## Mg2PN3 (Cc, monoclinic)
HSE06 results
theoretical Eg: 4.75 eV
experimental value: Mg2PN3 (Cmc21): band gap = 5.0 eV (powder, diffuse reflectance)

## LaB12 (Fm-3m, cubic)
r2SCAN results
crystal elongation from the Wulff construction: 1
degree of flatness of the equilibrium particle shape: 1
average surface energy γ_avg of the Wulff particle: 2.33 J/m^2
nanoparticle formation energy (size 5 nm): -0.037 eV per atom
sphericity of the equilibrium crystal shape: 0.98
contribution of {100} to the surface area of the equilibrium crystal shape (ECS): 0.0 %